compound; symmetry; system; functional; result; experiment
Li6 Si1; R-3m; -; SevenNet-l3i5 (machine-learned potential); average volume per atom 16.6 A^3/atom; -
Al1 Fe3 Mg2; R-3m; -; PET-OMat-S (machine-learned potential); softest optical mode frequency at q = 0 (negative if unstable) 124.4 cm⁻¹; -
Cl1 Co1 O3 Sr2; P4/nmm; no spin; r²SCAN; "a-axis length 3.822 Å; cell length c 14.47 Å; calculated density 4.992 g/cm3; average nearest-neighbor distance ⟨dNN⟩ 2.209 Å"; Cl1 Co1 O3 Sr2 (P4/nmm): a = 3.903, c = 14.309 Å (diffraction)
Br6 Nb1 Rb2; Fm-3m; -; AM05; "VRH Poisson's ratio 0.277; longitudinal wave speed cL in a polycrystal 2.061 km s⁻¹; aggregate shear-wave velocity VS 1.145 km s⁻¹; θD from elastic constants 117.7 K"; -
Au6 In1 Sn1; Cmmm; -; rSCAN; N(E) within ~0.2 eV of EF 0.346 states/eV per atom; -
Al7P5Sb2; R3m; -; HSE; calculated direct band gap 1.433 eV; -
C1 Ru6 Zr2; Fm-3m; -; mBEEF; heat of formation -0.35 eV per atom; -
C1 Pb2 Sn1; Ama2; +1.5% biaxial strain in the (001) plane; r²SCAN; "longest Sn bond length in the first coordination shell 2.144 Å; perpendicular strain ε⊥ along the (001) normal -0.461 %"; -